Formula  Space group  System  Functional  Remark  V/N [A^3/atom]  lab value
orthorhombic SrCuZnAs2  F222  I-4m2-ordered  r²SCAN  -  20  -
InAl5As5Sb  Cm  +1.6% uniaxial strain along [010]  GGA-PBEsol  -  25  -
RuTi2O6  P312  -1.5% biaxial strain in the (0001) plane  r²SCAN  -  10  -
SnSi4Ge5  Imm2  -  MACE-MPA-0 (machine-learned potential)  -  23  -
rhombohedral chromium(III) chloride  -  -  r²SCAN+rVV10  -  22  CrCl3 (P3212): volume = 22.60 Å³/atom (diffraction)
orthorhombic Mn3Zn11  Immm  -  r²SCAN  doubtful  15  -
W2FePt9  P4/mmm  -  GGA-PBEsol  -  15  -
SnSe  I4/m  -  r²SCAN  -  34  SnSe (Fm-3m): volume = 27.27 Å³/atom (diffraction)
monoclinic ScAg2InS4  P2/m  -  r²SCAN  -  23  -
tetragonal Ta2PtNiCu2Al2  P-4m2  -  vdW-DF  -  15  -
orthorhombic HfTa2NiSi4  Pmm2  at 3 gigapascals  GGA-PBEsol  -  15  -
tetragonal ZrNi2Si2  I4/mmm  (001) biaxial strain, ε = +1%  TM  -  14  unstrained ZrNi2Si2 (I4/mmm): volume = 13.61 Å³/atom (diffraction)
trigonal ZrAs2O6F2  P-3m1  -2.4% axial strain in the [0001] direction  SevenNet-0+D3(BJ) (machine-learned potential)  -  15  -
tetragonal CuAuInAlTe4  I-4  (110) biaxial strain, ε = -0.8%  r²SCAN  -  30  -
tetragonal Cu3Ir4  I4/mmm  -  MACE-MPA-0 (machine-learned potential)  -  14  -
rhombohedral Al7PAs2Sb4  R3m  at 4 gigapascals  GGA-PBEsol  -  25  -
V2Zr2Se7Te  Pm  -  rev-vdW-DF2  -  23  -
rhombohedral InB4P5  R3m  -  r²SCAN  -  14  -
trigonal MoSiGe  P3212  (11-20) biaxial strain, ε = -0.75%  PET-MAD-S 1.6 (machine-learned potential)  -  14  -
monoclinic KH2PO3S  Cm  (001) biaxial strain, ε = +1%  LAK  -  14  unstrained KH2PO3S (Cm): volume = 14.40 Å³/atom (293 K, diffraction)
Ag2SiS3  Cc  -  PET-OMat-S (machine-learned potential)  -  22  -
rhombohedral In4NSb3  R3m  -  PET-OMat-S (machine-learned potential)  -  31  -
tetragonal TaNbCo4Mo2  P-4m2  -  PET-OMat-S (machine-learned potential)  -  14  -
cubic Cs2LiFeCl6  Fm-3m  -  optPBE-vdW  not the ground state  26  -
δ-titanium hydride  Fm-3m  +2% axial strain in the [110] direction  GGA-PBEsol  -  7  unstrained TiH2 (Fm-3m): volume = 7.42 Å³/atom (diffraction)
monoclinic Ca3Zn2As4  C2/m  -  PET-OMat-S (machine-learned potential)  -  23  -
orthorhombic Li2Ba2BiSb  Imma  (001) biaxial strain, ε = +1%  r²SCAN  -  32  -
HfSiC2  P-4m2  -  HISS  -  13  -
Sc3IrO6  R-3  -1% biaxial strain in the (0001) plane  r²SCAN  -  12  -
tetragonal Sc3HfAg4  I4/mmm  I4/mmm ordering, 42% unlike pairs  r²SCAN  -  20  -
tetragonal Sc2CoAl4Ge2  I4/mmm  -  HSE  -  17  -
SnMg2F6  P-62m  -  r²SCAN  -  13  -